Simulation summary

## Ga2AlBP4 (P3m1)
GFN1-xTB (tight binding) results
remark: without LO-TO splitting
ω_max(Γ): 649 cm-1

## In6NP4As (R3), -1% equibiaxial strain in (0001)
SevenNet-l3i5+D3(BJ) (machine-learned potential) results
remark: without LO-TO splitting
ω_max(Γ): 386 cm-1

## Hf3In (Pm-3n)
r²SCAN results
remark: without LO-TO splitting
ω_max(Γ): 212 cm-1

## ordered TiMoSe2.5Te1.5 (P3m1), +3% equibiaxial strain in (0001)
r2SCAN+rVV10 results
remark: without LO-TO splitting
ω_max(Γ): 318 cm-1

## aluminum chloride (R-3), P = 6 GPa
CHGNet 0.3.0+D3(BJ) (machine-learned potential) results
remark: without LO-TO splitting
ω_max(Γ): 427 cm-1

## HfZr3N (Pm-3m)
BEEF-vdW results
remark: without LO-TO splitting
ω_max(Γ): 466 cm-1

## Sc2Mn3Ir (R-3m)
SevenNet-l3i5 (machine-learned potential) results
remark: without LO-TO splitting
ω_max(Γ): 286 cm-1

## TaPt2Ag (I4/mmm), in the HfPt2Ag lattice
r²SCAN results
remark: without LO-TO splitting
ω_max(Γ): 171 cm-1

## Al2PbBr6 (R3), in the Ga2PbBr6 lattice
HSE06+D3 results
remark: without LO-TO splitting
ω_max(Γ): 483 cm-1

## InGaAsSb (Pmm2), -4.5% uniaxial strain along [100], other dimensions held
GGA-PBEsol results
remark: without LO-TO splitting
ω_max(Γ): 246 cm-1

## Sr2Pb (Fm-3m)
r²SCAN results
remark: without LO-TO splitting
ω_max(Γ): 111 cm-1

## LaCo2SiGe (I4mm)
HSE results
remark: without LO-TO splitting
ω_max(Γ): 380 cm-1

## Mo2AlC (R-3m)
r²SCAN results
remark: without LO-TO splitting
ω_max(Γ): 629 cm-1

## HfRuCoZn (F-43m)
GGA-PBEsol results
remark: without LO-TO splitting
ω_max(Γ): 200 cm-1

## MgCd2PbSSe3 (Pm)
r²SCAN results
remark: without LO-TO splitting
ω_max(Γ): 353 cm-1

## Co2HfGa (P4/mmm), +3% biaxial strain in the (001) plane, other dimensions held
HSE results
remark: without LO-TO splitting
ω_max(Γ): 218 cm-1

## alpha-krypton difluoride (I4/mmm), P = 2 GPa
HSE06+D3 results
remark: without LO-TO splitting
ω_max(Γ): 528 cm-1

## germanium disulfide (I-42d), (001) in-plane biaxial strain of +3%, no out-of-plane cell relaxation
DFT-LDA results
remark: doubtful: it relaxed to a cell whose proportions differ from the given one's by over 8%; without LO-TO splitting
ω_max(Γ): 394 cm-1

## Hf2Mo (P4/mmm)
MACE-MPA-0 (machine-learned potential) results
remark: without LO-TO splitting
ω_max(Γ): 130 cm-1

## tetragonal zircon BiVO4 (I41/amd)
r²SCAN results
remark: without LO-TO splitting
ω_max(Γ): 877 cm-1
experiment: highest zone-centre phonon 858 cm⁻¹ (Raman)

## ScZr3 (Pmm2)
GGA-PBEsol results
remark: without LO-TO splitting
ω_max(Γ): 206 cm-1

## Ca2LaTaO6 (R-3), at 20 GPa
r²SCAN results
remark: without LO-TO splitting
ω_max(Γ): 862 cm-1

## Cu4Bi (I4/m)
SOGGA results
remark: without LO-TO splitting
ω_max(Γ): 192 cm-1

## Sc3Ir2Ni (Cmmm)
MACE-MPA-0 (machine-learned potential) results
remark: without LO-TO splitting
ω_max(Γ): 255 cm-1